Calculated properties

r2SCAN run on Pd5HgP in P4/mmm finished: formation energy = -0.41 eV atom⁻¹
r2SCAN run on VRe3B2 in Fmm2 finished: density = 15.59 g/cc, E_hull (compound itself excluded from the hull) = 34 meV/atom, cohesion energy = 7.04 eV atom⁻¹, electronic density of states at the Fermi level N(EF) = 0.58 per eV per atom
r2SCAN run on Li4IrO5 in I4/m finished: compression modulus = 82 GPa
r2SCAN+U run on Cr2OF3 in C2 finished: magnetic moment per atom = 0.00 μB/atom
r2SCAN run on Y5Co2Zn4 in P2/m finished: magnetic moment per atom = 0.12 μB/atom
r2SCAN run on K2CuO3 in Cmc21 finished: cell volume per atom = 18.4 A^3/atom
r2SCAN run on Rb2NbSbO6 in Fm-3m finished: cell volume per atom = 13.1 A^3/atom
PBEsol run on NdZn2 in Imma finished: formation energy = -0.36 eV atom⁻¹
r2SCAN+rVV10 run on ReN2Cl3 in Cm finished: formation energy = -0.56 eV atom⁻¹
r2SCAN run on ReCoOs in Ama2, no spin finished: density = 18.63 g/cc, cohesion energy = 6.76 eV atom⁻¹, electronic density of states at the Fermi level N(EF) = 0.791 per eV per atom
r2SCAN run on europium disilicide in P-3m1 finished: cell volume per atom = 21.0 A^3/atom [experimental value: EuSi2 (P6/mmm): volume = 21.24 Å³/atom (diffraction)]
r2SCAN run on BeZn2P2 in P42/nmc finished: formation energy = -0.26 eV atom⁻¹